Formula & Symmetry & Case & Theory & Remark & Result & experimental value \\
\hline
tetragonal PdNiGe & P4/nmm & - & GGA-PBE & - & a-axis length 3.640 Å; lattice parameter c 6.301 Å; ρ$_{calc}$ 9.458 g/cm^3; mean nearest-neighbour distance 2.421 Å & a = 3.595, c = 6.272 Å (PbFCl type, X-ray diffraction), density 9.74 g/cm³ (PbFCl type, X-ray density, X-ray diffraction) \\
Hg4CrGaO7 & P63/mmc & - & PBE+U & - & largest single-site spin moment (m$_{max}$) 3.090 μB & - \\
rhombohedral Al$_5$B$_2$N$_7$ & R3m & - & mBJ & - & theoretical smallest direct gap 5.269 eV & - \\
tetragonal HfZrGe$_2$O$_8$ & I$\bar{4}$m2 & - & RPBE+U & - & CBM effective mass 0.49 m₀ & - \\
tetragonal EuPd$_2$Ge$_2$ & P4/nmm & at 12 gigapascals & GGA-PBE & - & largest single-site spin moment (m$_{max}$) 6.450 μB & - \\
MoS$_2$ & - & freestanding sheet & GGA-PBEsol & without LO-TO splitting & maximum zone-center phonon frequency (no LO-TO splitting) 472 1/cm & - \\
wurtzite ZnS & P6$_3$mc & B4-type starting model & MS2 & doubtful: it includes the strain energy of another functional's geometry & total energy with respect to the P63mc structure (form 1) 1.71 meV/atom & - \\
tetragonal KLaHf$_2$O$_6$ & I$\bar{4}$2m & uniaxially strained by +3% along [001], zero transverse strain & MACE-MPA-0+D3(BJ) (machine-learned potential) & - & frequency of the lowest Γ-point optical mode (negative values denote imaginary frequencies) -85.51 1/cm & - \\
ZnSiN2 & P3m1 & - & GGA-PBEsol & - & atomic volume 10.5 Å3/atom & - \\
orthorhombic HgNi$_3$OF$_6$ & Cmc2$_1$ & - & PBE+U & - & enthalpy of formation -1.75 eV per atom & - \\
simple cubic Bi & Pm-3m & - & PET-OMat-S (machine-learned potential) & - & atomic volume 35.3 Å3/atom & Bi (R-3m): volume 35.38 Å³/atom (diffraction) \\
tetragonal Zr$_2$NbN$_3$ & I4/mmm & +1% [001] uniaxial strain & SevenNet-0 (machine-learned potential) & - & atomic volume 12.0 Å3/atom & - \\